Computed values

Q: What does r²SCAN give for Ti2Ta2O9 (space group C2/c)?
A: The mass density is 6.83 g/cm3, the energy above the lowest-energy combination of other phases is 17 meV per atom and the cohesive energy is 7.09 eV atom⁻¹.

Task: estimate the r²SCANh result for PbCu8Si3Se12 (space group P1, triclinic).
Answer: formation energy per atom -0.37 eV atom⁻¹

Q: What does r²SCAN give for the (110) surface of Pd16B3 (space group C2/c)?
A: The WF is 4.78 eV.

Q: What does r²SCAN give for ScZr7Ni4Pd4Sn8 (space group Imm2)?
A: The shear modulus is 59 GPa and the Young's modulus is 154 GPa.

Q: What does r²SCANh give for BiCu15CdZn8Ge7S32 (space group P1, triclinic)?
A: The total magnetic moment per atom is 0.00 μ_B/atom.

Q: What does r²SCAN give for Sr16W8O39S (space group P1, triclinic)?
A: The total magnetic moment per atom is 0.00 μ_B/atom.

Q: What does RPBE give for a (001)-oriented Zr2Ge3 surface (space group Pmmn, orthorhombic) (slab: large)?
A: The RPBE-calculated hydrogen adsorption energy ΔE_H* is 0.08 eV, the RPBE adsorption energy of OH is 0.34 eV and the ΔE_H* − ΔE_OH* from RPBE is -0.27 eV.

Task: estimate the r²SCAN+rVV10 result for Hg3As4O12I2 (space group C2/c, monoclinic).
Answer: mass density 6.50 g/cm3, energy above the lowest-energy combination of other phases 9 meV per atom and cohesive energy 3.50 eV atom⁻¹

Task: estimate the r²SCAN+rVV10 result for PbWTe3 (space group P-1, triclinic).
Answer: volume 29.5 A^3/atom

Q: What does rev-vdW-DF2 give for La3In2Se5 (space group Cmmm, orthorhombic)?
A: The formation energy per atom is -1.42 eV atom⁻¹.

Q: What does r²SCAN give for KLaSiO4 (space group Pnma)?
A: The formation energy per atom is -3.20 eV atom⁻¹.

Task: estimate the r²SCAN result for Ba13Au14Bi14 (space group P-3).
Answer: formation energy per atom -0.87 eV atom⁻¹

Q: What does the study of a defect (r²SCAN, against HSE06's band edges) give for interstitial H in Be2AuAlTe4 (space group I-42m)?
A: The defect formation energy (DFE) with E_F at the center of the band gap, under defect-favoring growth conditions is 1.42 eV.

Task: estimate the r²SCAN+U+rVV10 result for Ni3(HNO3)2(NO3)6 (space group P21/c, monoclinic).
Answer: mass density 2.76 g/cm3 and energy above the lowest-energy combination of other phases 11 meV per atom

Task: estimate the r²SCAN result for HfZr2O6 (space group P21/c, monoclinic).
Answer: bulk modulus B_0 193 GPa

Task: estimate the HSE06 result for monoclinic lanthanum vanadate.
Answer: calculated band gap 5.27 eV
In experiments on it, the band gap is 3.4 eV (monoclinic monazite, powder, 300 K, diffuse reflectance).

Task: estimate the r²SCAN+U+rVV10 result for Ca5Ni2O9 (space group P321, trigonal).
Answer: mass density 4.14 g/cm3 and energy above the lowest-energy combination of other phases 23 meV per atom

Task: estimate the r²SCAN result for CsNa3Li12Ge4O16 (space group I4/m, tetragonal).
Answer: calculated band gap 4.72 eV

Task: estimate the r²SCAN+U result for nickel gallate (space group Imma, orthorhombic).
Answer: bulk modulus B_0 212 GPa

Task: estimate the r²SCAN+rVV10 result for Sr3SnSe4 (space group Cmmm).
Answer: volume 29.8 A^3/atom

Task: estimate the r²SCAN result for lutetium borate (space group Pnma, orthorhombic).
Answer: shear modulus 65 GPa and Young's modulus 169 GPa

Task: estimate the r²SCAN+rVV10 result for Si5O(AsO4)6 (space group R-3, rhombohedral).
Answer: CB to CB+1 separation ΔE at the CBM k-point 1.46 eV, minimum splitting between the top two valence bands near the VBM 0.00 eV, minimum eigenvalue of the hole effective-mass tensor 3.96 mₑ, m_h* along the heaviest direction 12.08 mₑ, magnitude of the exchange splitting of the valence band edge 0.00 eV and energy separation to the next band at the valence band maximum 0.00 eV

Q: What does RPBE give for a (100)-oriented CaCoSi2 surface (space group P21/m, monoclinic) (remark: on (100), N next to Ca, H to Si)?
A: The E_ads(dissociated NH3, adjacent fragments, RPBE) is -0.76 eV.

Task: estimate the r²SCAN result for SbB5As4O20 (space group I-4, tetragonal).
Answer: mass density 3.74 g/cm3, energy above the lowest-energy combination of other phases 39 meV per atom and cohesive energy 5.20 eV atom⁻¹

Q: What does HSE06 give for AgAlSiO4 (space group P63)?
A: The volume is 18.4 A^3/atom.

Task: estimate the r²SCAN+U result for Ca3Ni2V(P2O7)3 (space group P-1).
Answer: bulk modulus B_0 86 GPa

Task: estimate the HSE06 result for Ag2Te3O8 (space group P-1, triclinic).
Answer: calculated band gap 3.51 eV

Task: estimate the r²SCAN result for CaLaN3 (space group Cmcm, orthorhombic).
Answer: calculated band gap 0.00 eV

Q: What does r²SCAN give for a (21-2)-oriented PbGe7O16 surface (space group P1, triclinic) (remark: may be polar)?
A: The surface energy σ is 0.77 J m⁻².

Task: estimate the r²SCAN result for Mg3Ta4O12F2 (space group P21/c, monoclinic).
Answer: volume 11.5 A^3/atom

Task: estimate the r²SCAN result for a neutral O vacancy in AcTiO3 (space group I4/mcm) (O-rich).
Answer: ΔE_f 6.32 eV

Task: estimate the an optimally tuned hybrid (PBE-based) result for β-Zn2V2O7 (space group C2/m).
Answer: tuned fraction of short-range exact exchange 20.4 % and spread of the WF selected for tuning 1.00 Å²